First-principles data

[PBEsol] In2Al2As3P in R3m, rhombohedral: ΔH_f = -0.31 eV atom⁻¹
[PBE+rVV10L] stannite Cu2HgSnSe4 (remark: doubtful: it includes the strain energy of another functional's geometry): ΔH_f = -0.25 eV atom⁻¹
[PBEsol] LiRhNiBi in F-43m, cubic: ΔH_f = -0.11 eV atom⁻¹
[PBEsol] AgCdN in P-6m2, hexagonal: ΔH_f = 0.56 eV atom⁻¹
[PBE] CSi5 in P31m, trigonal: ΔH_f = 0.18 eV atom⁻¹
[PBEsol] Fe2PtNi9 in P4/mmm, tetragonal (remark: doubtful: it includes the strain energy of another functional's geometry): ΔH_f = -0.06 eV atom⁻¹
[PBE] In2GaAs3 in I-4m2, tetragonal: ΔH_f = -0.25 eV atom⁻¹
[rev-vdW-DF2] Sn4SSe3 in Pm, monoclinic: ΔH_f = -0.50 eV atom⁻¹
[revTPSS] AlCu in Pm-3m (remark: doubtful: it includes the strain energy of another functional's geometry): ΔH_f = -0.15 eV atom⁻¹ [experiment: AlCu (C2/m): formation enthalpy -9.5 kcal/mol (298 K)]
[SevenNet-l3i5 (machine-learned potential)] HfTiO4 in R-3m, rhombohedral: ΔH_f = -3.11 eV atom⁻¹ [experiment: HfTiO4 (orthorhombic alpha-PbO2 type, disordered, Pbcn): formation enthalpy -2034 kJ/mol (powder, 298 K, oxide-melt solution calorimetry with tabulated oxide enthalpies)]
[SevenNet-0 (machine-learned potential)] InGaSTe in Fmmm, orthorhombic: ΔH_f = -0.27 eV atom⁻¹
[LAK] Sr2CdWO6 in Imm2, orthorhombic (remark: doubtful: it includes the strain energy of another functional's geometry): ΔH_f = -2.64 eV atom⁻¹
[optB88-vdW] WVN2 in Pmma, orthorhombic (remark: doubtful: it includes the strain energy of another functional's geometry): ΔH_f = -1.03 eV atom⁻¹
[optB86b-vdW] CoCu in P-6m2, hexagonal: ΔH_f = 0.16 eV atom⁻¹
[revPBE] NbSn2STe4Se, ultrathin sheet (remark: doubtful: it includes the strain energy of another functional's geometry): ΔH_f = -0.29 eV atom⁻¹
[PBE] AlGaO3 in R3c: ΔH_f = -2.38 eV atom⁻¹